DFT results

formula & space group & system & functional & remark & result & lab value \\
\hline
cyclododecasulfur (S) & - & +3% isotropic strain within the (001) plane & r²SCAN+D3(BJ) & - & mean electron effective mass 1.00 m_e & - \\
2H-SiC & - & B4-type starting model & DFT (PBEsol) & without LO-TO splitting & highest zone-center phonon frequency 826 cm-1 & SiC (3C (zinc blende), F-43m): highest zone-centre phonon 797.5 cm⁻¹ (292 K, FTIR reflectance) \\
ordered Sn0.6Ge0.1Si0.3 & R3m & -1.5% isotropic strain within the (0001) plane & r2SCAN meta-GGA & - & energy relative to the unstrained cell 4.993 meV/atom; mean in-plane stress, positive in tension -1.753 GPa & - \\
GeC2N2Se2 & P-1 & - & mBJ & - & hole mass (harmonic mean over directions) 0.896 m_e & - \\
La2OsIrSi4 & Amm2 & - & SevenNet-0 (machine-learned potential) & - & formation energy -0.84 eV/atom & - \\
Hf3ZrPd4Ge4 & Pm & +1% biaxial strain parallel to (001), zero out-of-plane strain & HSE06 hybrid DFT & - & energy relative to the unstrained cell 3.845 meV/atom; mean in-plane stress, positive in tension 3.562 GPa & - \\
Hf4ZrTi3O4 & Cm & +1.6% biaxial strain parallel to (010), zero out-of-plane strain & PBEsol+DMFT & - & largest lasting moment of a d shell in the paramagnet 0.111 μB; largest instantaneous moment of a d shell 1.552 μB; mass enhancement of the quasiparticles 1.122 & - \\
Zr4Ag3Pd5Sn4 & P-43m & - & PET-OMat-S (machine-learned potential) & - & volume 18.8 Å³/atom & - \\
TiNi2Sb & Fm-3m & - & SevenNet-0 (machine-learned potential) & - & volume 14.3 Å³/atom & - \\
Fe6InGe & P4/mmm & [110], [001] shear strain component = +3% & MACE-MPA-0 (machine-learned potential) & - & energy relative to the unstrained cell 3.856 meV/atom; shear stress 3.148 GPa & - \\
PuIr3B2 & P6/mmm & - & MS-PBEl & - & volume 13.2 Å³/atom & - \\
HfTa2Ge2 & P4/mbm & - & HSEsol+SOC & - & theoretical band gap 0.00 eV & - \\
In7PAs4Sb2 & R3m & +3% biaxial strain in the (10-10) plane & DFT (PBEsol) & - & energy relative to the unstrained cell 14.71 meV/atom; mean in-plane stress, positive in tension 2.643 GPa & - \\
TiVRh & P2/c & +1.5% biaxial strain in the (001) plane & r2SCAN meta-GGA & - & longest distance from V to its first shell of neighbours 3.339 Å; strain normal to the (001) plane -1.489 % & - \\
As2OS2 & C2/m & - & HSE06+D3 & - & mean electron effective mass 0.47 m_e & - \\
LuS & P63/mmc & - & r2SCAN meta-GGA & - & density of states within about 0.2 eV of the Fermi level 0.265 states/eV per atom & - \\
MgPb3Sn2S6 & P3m1 & -0.5% isotropic strain within the (0001) plane & r2SCAN meta-GGA & - & energy relative to the unstrained cell 0.383 meV/atom; mean in-plane stress, positive in tension -0.465 GPa & - \\
Mg3Lu4Ga & P4/mmm & cell parameters taken from Mg3Y4Ga & r2SCAN meta-GGA & - & mean distance to the nearest neighbour 3.218 Å; mean distance from the Lu site to its 14 nearest neighbours 3.460 Å & - \\
A15 Nb3Ge & - & - & r2SCAN meta-GGA & - & volume 17.0 Å³/atom & volume 17.25 Å³/atom (diffraction) \\
Au7In2Ga2 & C2/m & -1.5% isotropic strain within the (001) plane & DFT (PBEsol) & - & density of states within about 0.4 eV of the Fermi level 0.302 states/eV per atom; mean in-plane stress, positive in tension -1.198 GPa & - \\
Co4CuSe8 & F-43m & +2.4% uniaxial strain along [001] & r2SCAN meta-GGA & - & volume 18.7 Å³/atom & - \\
YLuBi2 & P4/mmm & - & DFT (PBEsol) & - & lowest optical phonon at the zone centre (negative if imaginary) 43.24 cm⁻¹ & - \\
scheelite-type BaMoO4 & I41/a & +3% uniaxial strain along [100] & vdW-DF2 & - & theoretical band gap 4.02 eV & unstrained BaMoO4 (scheelite, I41/a): optical gap 4.5 eV (powder, ball-milled 5 h at 500 rpm, crystallite size 24 nm, UV-Vis absorption) \\
Lu3O4At & P4/mmm & - & r2SCAN meta-GGA & - & formation energy -3.37 eV/atom & - \\
Sc6AsP2Sb3 & C2/m & -1.5% isotropic strain within the (010) plane & DFT (PBEsol) & - & volume 21.0 Å³/atom & - \\
C2H6Br5SeTa & Cmc21 & +1.6% isotropic strain within the (100) plane & HSE06+D3(BJ) & doubtful & mean electron effective mass 3.44 m_e & - \\
TiRuNi3Co3 & Amm2 & - & MACE-MPA-0 (machine-learned potential) & without LO-TO splitting & highest zone-center phonon frequency 246 cm-1 & - \\
TiCrSb & Pnma & cell parameters taken from ZrCrSb & HSE06 hybrid DFT & doubtful & theoretical band gap 0.00 eV & - \\
TeO2H2 & P4/mmm & - & rev-vdW-DF2 & doubtful: two programs disagree under rev-vdW-DF2 & volume 22.9 Å³/atom & - \\
corundum-type V2O3 & R-3c & at 6 GPa & r2SCAN meta-GGA & - & lattice constant a 4.937 Å; lattice constant c 13.95 Å; density 5.072 g/cm³; mean distance to the nearest neighbour 1.956 Å; shortest distance from O to its first shell of neighbours 1.956 Å; longest distance from O to its first shell of neighbours 2.054 Å & V2O3 (karelianite, R-3c) at ambient pressure: a = 4.954, c = 14.008 Å, density 5.0216 g/cm³ (X-ray density) \\
MoS2 & C2/m & - & PBEsol+DMFT & - & largest lasting moment of a d shell in the paramagnet 0.040 μB; largest instantaneous moment of a d shell 1.720 μB; mass enhancement of the quasiparticles 1.046 & - \\
C10H16N2O2 & P-1 & at 1 GPa & TASK & - & theoretical band gap 3.71 eV & - \\